Computed values

Task: estimate the MACE-MPA-0 (machine-learned potential) result for Ba2BO3Br (P-3m1).
Answer: formation enthalpy -2.85 eV/atom

Task: estimate the PBEsol result for monoclinic CdSnGeZnSe4 (Pm, no. 6).
Answer: formation enthalpy -0.41 eV/atom

Q: What does PET-MAD-S 1.6 (machine-learned potential) give for trigonal CGe9Si2 (P3m1, no. 156)?
A: The mean atomic volume is 20.5 Å^3/atom.

Q: What does HSE06 give for tetragonal Cs4OBrI (I4mm, no. 107)?
A: The theoretical Eg^dir is 1.892 eV.

Q: What does PBEsol give for orthorhombic MgLiVO4 (Cmcm, no. 63) (at 10 GPa)?
A: The mean atomic volume is 9.8 Å^3/atom.
When MgLiVO4 (Cmcm) at ambient pressure is measured, the volume is 10.80 Å³/atom (293 K, diffraction).

Task: estimate the r2SCAN result for Mo4Al3 (I4/mmm).
Answer: theoretical Eg 0.00 eV

Q: What does PBEsol+SOC give for Fr2NbSeI5 (I4mm)?
A: The theoretical Eg is 0.41 eV.

Q: What does PBEsol give for monoclinic Li3POSe3 (Cm, no. 8)?
A: The εs is 9.2.

Task: estimate the r2SCAN result for tetragonal YRhPb (P4/nmm, no. 129).
Answer: mean atomic volume 23.2 Å^3/atom

Task: estimate the HSE06 result for orthorhombic TiRuAl4 (Amm2, no. 38) (remark: doubtful: it includes the strain energy of another functional's geometry).
Answer: formation enthalpy -0.52 eV/atom

Q: What does SevenNet-0 (machine-learned potential) give for rhombohedral NiCu2In4 (R-3m, no. 166)?
A: The mean atomic volume is 19.7 Å^3/atom.

Task: estimate the PET-OMat-S (machine-learned potential) result for cubic Hf2MoPd (Fm-3m, no. 225).
Answer: longitudinal wave velocity of the polycrystalline aggregate 4.337 km s⁻¹, isotropic aggregate VS 2.211 km s⁻¹ and elastic-constant Debye temperature TD 281.2 K

Q: What does PBEsol give for tetragonal Be2SSe (I-42d, no. 122) (uniaxially strained by -0.8% along [100])?
A: The mean atomic volume is 15.4 Å^3/atom.

Task: estimate the HSE06 result for hexagonal SrPt2Cd3 (P6/mmm, no. 191).
Answer: density of states within about 0.2 eV of the Fermi energy 0.322 states/eV per atom, GH 30.39 GPa, E_Hill 80.81 GPa, C11 99.52 GPa, C12 47.59 GPa and C13 76.01 GPa

Task: estimate the SCAN+rVV10 result for CsRb2KS2 (P-4m2).
Answer: mean atomic volume 38.5 Å^3/atom

Task: estimate the SevenNet-l3i5 (machine-learned potential) result for rhombohedral BaPtAuIn (R3m, no. 160).
Answer: C44 12.80 GPa, ν_VRH 0.356, longitudinal wave velocity of the polycrystalline aggregate 2.802 km s⁻¹, isotropic aggregate VS 1.326 km s⁻¹ and elastic-constant Debye temperature TD 146.9 K